Calculated properties

r²SCAN predicts that Ga7AlP8 in F-43m has a volume of 20.3 Å³ per atom.

r²SCAN gives TiTa2 in I4/mmm, no. 139 a volume of 17.9 Å³ per atom.

r2SCAN+rVV10 predicts that ZnTe in F-43m, no. 216 has a volume of 28.1 Å³ per atom. In the lab, it shows a volume of 28.22 Å³/atom (diffraction).

r2SCANh gives Ba2GeTe2Se2 in P2_1/m, no. 11 a volume of 34.7 Å³ per atom. When it is measured, the volume is 33.13 Å³/atom (diffraction).

r²SCAN gives CaCu4Ga2 in I4/mmm, no. 139 a volume of 14.8 Å³ per atom.

r2SCAN+rVV10 gives Pb4TeBr6 in Cm a volume of 31.2 Å³ per atom.

r²SCAN gives V36C23P in Pmm2 (no spin) a volume of 9.8 Å³ per atom.

r²SCAN predicts that Sr3MnN3 in P6_3/m, no. 176 has a volume of 19.0 Å³ per atom.

r²SCAN predicts that Pu2Pd2In in P4/mbm, no. 127 has a volume of 22.9 Å³ per atom.

r2SCAN+rVV10 predicts that K2SnSb2Se6 in P-3, no. 147 has a volume of 30.3 Å³ per atom.

r2SCAN+rVV10 predicts that ZrSn3 in Pm-3m, no. 221 has a volume of 23.6 Å³ per atom.

r²SCAN predicts that CoIr4 in I4/m, no. 87 has a volume of 13.7 Å³ per atom.

r²SCAN predicts that Cr7RhN16 in P-6m2 has a volume of 8.3 Å³ per atom.

r2SCAN+rVV10 gives monoclinic NiWO4 a volume of 10.5 Å³ per atom. In the lab, NiWO4 (P2/c) shows a volume of 10.65 Å³/atom (diffraction).

r2SCAN+U gives CaMnF6 in R-3, no. 148 a volume of 13.9 Å³ per atom.

r²SCAN predicts that Ta4GeB in P4/mcc has a volume of 15.1 Å³ per atom.

r²SCAN predicts that CeCu4Al2 in Pnma has a volume of 15.4 Å³ per atom.

r²SCAN predicts that Ba2TiS4 in Pnma, no. 62 has a volume of 27.9 Å³ per atom. Experimentally, it has a volume of 27.27 Å³/atom (diffraction).

PBEsol gives Ba2CdSe3 in Pnma, no. 62 a volume of 30.2 Å³ per atom. As measured, it has a volume of 30.79 Å³/atom (diffraction).

r²SCAN predicts that ordered AgIn0.5Ga0.5O2 in C2/m, no. 12 has a volume of 13.3 Å³ per atom.

r²SCAN predicts that Mg2NbN3 in C2/m has a volume of 10.4 Å³ per atom.

r²SCAN gives Zr10Ga3Sb3 in P-62m, no. 189 a volume of 21.4 Å³ per atom.

r²SCAN predicts that Dy5Tl3 in P6_3/mcm, no. 193 has a volume of 28.8 Å³ per atom.

r2SCAN+rVV10 predicts that CsCl-type IrAl has a volume of 13.3 Å³ per atom.

r2SCAN+rVV10 predicts that Ba2Zr3S8 in C2/m, no. 12 has a volume of 27.4 Å³ per atom.

r²SCAN predicts that Cu2ZnSiS4 in Pc, no. 7 has a volume of 17.9 Å³ per atom. When Cu2ZnSiS4 (Pmn21) is measured, the volume is 18.26 Å³/atom (296 K, diffraction).

r²SCAN predicts that NiSn in P6_3/mmc, no. 194 has a volume of 17.0 Å³ per atom. Experimentally, it has a volume of 18.18 Å³/atom (diffraction).

r2SCAN+U predicts that Co3In2O8 in C2/m, no. 12 has a volume of 10.4 Å³ per atom.

r2SCAN+rVV10 gives Pt3Sb2 in Ibam, no. 72 a volume of 19.1 Å³ per atom.

r2SCAN+rVV10 gives Sc3Mg2Tc in Cmmm a volume of 21.0 Å³ per atom.

r²SCAN gives BaAlBO4 in C2, no. 5 a volume of 15.2 Å³ per atom.

OFR2 predicts that Mg2Rh in I4/mmm has a volume of 16.5 Å³ per atom.